Calculated properties

Calculations on AuGaI4 [I-4] with r2SCAN (remark: without LO-TO splitting) yield a highest Γ-point phonon frequency of 212 cm^-1. Calculations on InGaSTe [Pm] (under biaxial strain of +2% in the (001) plane) with PBEsol (remark: without LO-TO splitting) yield a highest Γ-point phonon frequency of 319 cm^-1. Calculations on H4SnP2F2 [C2/m] (under biaxial strain of -3% in the (001) plane) with rVV10 (remark: without LO-TO splitting) yield a highest Γ-point phonon frequency of 2403 cm^-1. With HSE06, we obtain for BaAuZn3 [I4mm] (remark: doubtful: it relaxed to a cell whose proportions differ from the given one's by over 8%; without LO-TO splitting) a highest Γ-point phonon frequency of 145 cm^-1. With PBEsol, we obtain for ZnScS2 [R-3m] (remark: without LO-TO splitting) a highest Γ-point phonon frequency of 311 cm^-1. Calculations on PdPt2Bi2 [R-3m] (under biaxial strain of -2% in the (0001) plane) with r2SCAN (remark: without LO-TO splitting) yield a highest Γ-point phonon frequency of 150 cm^-1. With PBEsol, we obtain for MgTaIrZn [F-43m] (remark: without LO-TO splitting) a highest Γ-point phonon frequency of 309 cm^-1. With r2SCAN, we obtain for Ti3CoIr2Al6 [Cmmm] (at 15 GPa) (remark: without LO-TO splitting) a highest Γ-point phonon frequency of 423 cm^-1. With PBEsol, we obtain for SnSi7C8 [F-43m] (remark: without LO-TO splitting) a highest Γ-point phonon frequency of 830 cm^-1. Calculations on ordered Cd0.5Zn0.5O [Pmc21] with r2SCAN (remark: without LO-TO splitting) yield a highest Γ-point phonon frequency of 538 cm^-1. With r2SCAN, we obtain for FrScSe2 [P63/mmc] (remark: without LO-TO splitting) a highest Γ-point phonon frequency of 283 cm^-1. Calculations on ScGa4AlP6 [P3m1] with HISS (remark: without LO-TO splitting) yield a highest Γ-point phonon frequency of 471 cm^-1. With r2SCAN, we obtain for FeAu5 [Cmmm] (using the PdAu5 cell parameters) (remark: without LO-TO splitting) a highest Γ-point phonon frequency of 160 cm^-1. Calculations on delafossite AgAlO2 [R-3m] (under biaxial strain of +2.4% in the (10-10) plane) with PBEsol (remark: without LO-TO splitting) yield a highest Γ-point phonon frequency of 648 cm^-1. Experimentally, unstrained AgAlO2 (3-layer polytype, R-3m) has a highest zone-centre phonon of 711 cm⁻¹ (powder, Raman). Calculations on Ca2PF [Pmmn] with MACE-MPA-0 (machine-learned potential) (remark: without LO-TO splitting) yield a highest Γ-point phonon frequency of 330 cm^-1. Calculations on KCsLi2S2 [P4mm] with PBEsol (remark: without LO-TO splitting) yield a highest Γ-point phonon frequency of 401 cm^-1. With SevenNet-l3i5 (machine-learned potential), we obtain for L12 TiPd3 [Pm-3m] (+1.5% biaxial strain in the (111) plane, other dimensions held) (remark: without LO-TO splitting) a highest Γ-point phonon frequency of 205 cm^-1. With PBEsol, we obtain for ScInN2 [I41/amd] (at 2.5 GPa) (remark: without LO-TO splitting) a highest Γ-point phonon frequency of 515 cm^-1. With LDA, we obtain for MoAl [Pm-3m] (remark: without LO-TO splitting) a highest Γ-point phonon frequency of 329 cm^-1. Calculations on rutile IrO2 (uniaxial [100] strain of +2%) with vdW-DF-cx (remark: without LO-TO splitting) yield a highest Γ-point phonon frequency of 763 cm^-1. As measured, unstrained IrO2 (rutile, P42/mnm) has a highest zone-centre phonon of 752 cm⁻¹ (A1g, highest of Raman-active modes only, Raman scattering). Calculations on Ca2AgSi [Fm-3m] with LDA (remark: without LO-TO splitting) yield a highest Γ-point phonon frequency of 230 cm^-1. Calculations on Fe6ZnSi [P4/mmm] with r2SCAN (remark: doubtful: it relaxed to a cell whose proportions differ from the given one's by over 8%; without LO-TO splitting) yield a highest Γ-point phonon frequency of 349 cm^-1. With SevenNet-l3i5 (machine-learned potential), we obtain for MgCdSn2As4 [I-4] (remark: without LO-TO splitting) a highest Γ-point phonon frequency of 265 cm^-1. Calculations on Mo [Pm-3n] with PBEsol (remark: without LO-TO splitting) yield a highest Γ-point phonon frequency of 280 cm^-1. Calculations on Fr2NaScBr2Cl4 [I4/mmm] with r2SCAN (remark: without LO-TO splitting) yield a highest Γ-point phonon frequency of 288 cm^-1. Calculations on IrAg2CuAl4 [P3m1] (uniaxial [11-20] strain of -1.6%) with PBEsol (remark: without LO-TO splitting) yield a highest Γ-point phonon frequency of 388 cm^-1. With r2SCAN, we obtain for CsGeSbCl6 [P312] (using the CsGeSbBr6 cell parameters) (remark: without LO-TO splitting) a highest Γ-point phonon frequency of 232 cm^-1. With PBEsol, we obtain for LaNi2PC [Cmcm] (using the LaNi2PN cell parameters) (remark: without LO-TO splitting) a highest Γ-point phonon frequency of 597 cm^-1. Calculations on BaIn2Ga2 [I4/mmm] (P = 2 GPa) with PET-OMat-S (machine-learned potential) (remark: without LO-TO splitting) yield a highest Γ-point phonon frequency of 205 cm^-1. Calculations on Ba2HFI2 [P-4m2] (uniaxial [110] strain of -0.8%) with r2SCAN (remark: without LO-TO splitting) yield a highest Γ-point phonon frequency of 779 cm^-1. With r2SCAN, we obtain for Hg4SSe2Te [P-4m2] (on the lattice of Cd4SSe2Te) (remark: without LO-TO splitting) a highest Γ-point phonon frequency of 226 cm^-1. Calculations on Hg6S5Se [P3m1] with PET-MAD-S 1.6 (machine-learned potential) (remark: without LO-TO splitting) yield a highest Γ-point phonon frequency of 275 cm^-1.